Al2PAs (P3m1), (11-20) surface, 7.9 Å film by DFT (PBEsol) → electron affinity 4.00 eV
ordered Sn0.25Si0.25Ge0.5 (P3m1), (11-20) slab, 6.2 Å film with H-terminated surfaces by DFT (PBEsol) → electron affinity 3.21 eV
Cs2PtBr6 (cesium platinum bromide), thin (110)-oriented layer, ≈8 Å thick, Br → H substitution at the outermost Br sites by r²SCAN+rVV10 → electron affinity 2.90 eV
diamond-cubic Ge (Fd-3m), (001) surface, 5.8 Å film, hydrogen-capped by DFT (PBE) → electron affinity 3.41 eV
rock-salt PbTe (Fm-3m), (001) surface, 6.4 Å film by WC (remark: doubtful: the k-points may have missed a band edge, or a crossing of bands) → electron affinity 3.37 eV [experiment: PbTe (Fm-3m): electron affinity 4.6 eV]
YScIn2N4 (yttrium scandium indium nitride) (Cm), (010) slab, t_film = 6.6 Å by DFT (PBEsol) → electron affinity 3.81 eV
wurtzite BP (P63mc), (11-20) surface, 4.8 Å film by PBE+D4 → electron affinity 5.60 eV
ordered Ge0.5Si0.5O2 (P21), (100) slab, t_film = 8.8 Å by DFT (PBE) → electron affinity 4.32 eV
ordered Mg0.5Hg0.5Se0.5Te0.5 (P3m1), (11-20) slab, t_film = 6.7 Å by HSEsol → electron affinity 3.95 eV
ZnSnN2 (zinc tin nitride) (R3m), (11-20) slab, t_film = 6.8 Å by DFT (PBE) → electron affinity 4.95 eV
CdBr2 (cadmium bromide), ultrathin sheet by SCAN → electron affinity 3.75 eV
ordered InP0.6Sb0.4 (Imm2), (100) slab, t_film = 8.6 Å by DFT (r2SCAN) → electron affinity 3.79 eV
ordered Cd0.8Hg0.2S (R3m), (11-20) slab, t_film = 4.1 Å by PBEsol+D3(BJ) → electron affinity 3.64 eV
PtTe2, P substituting for Te in a sheet, 7.14% P by DFT (r2SCAN) → electron affinity 4.62 eV
PbSnO2 (I-4m2), sheet, 2 layers by hybrid DFT (HSE06) → electron affinity 2.65 eV
AlSe (C2/m), sheet, 4 layers by rev-vdW-DF2 → electron affinity 3.77 eV
K2PtF6 (potassium platinum fluoride) (P-3m1), (10-10) slab, t_film = 20.4 Å by DFT (r2SCAN) → electron affinity 3.38 eV
BiSbSeTe2 (R3m), sheet, 2 layers by PBE+D3 (remark: doubtful) → electron affinity 4.54 eV
wurtzite CdS (P63mc), (11-20) surface, 12.6 Å film by DFT (PBE) → electron affinity 4.45 eV [experiment: CdS (P63mc): electron affinity 4.8 eV (single crystal, photoemission)]
Si3Ge2Sn (P3m1), (11-20) slab, 4.0 Å film with H-terminated surfaces by DFT (r2SCAN) → electron affinity 2.85 eV
TiO2 (titanium oxide), thin (100)-oriented layer, ≈12 Å thick, O → S substitution at the outermost O sites by PW91 → electron affinity 5.55 eV
In6TeSSe4 (Cm), ultrathin sheet, 2L by PBE+D3(BJ) (remark: doubtful) → electron affinity 4.17 eV
GaAlNAs (P3m1), (11-20) slab, t_film = 7.1 Å by DFT (PBEsol) → electron affinity 4.49 eV
t-LaNbO4, (001) slab, t_film = 11.7 Å by TPSS → electron affinity 2.94 eV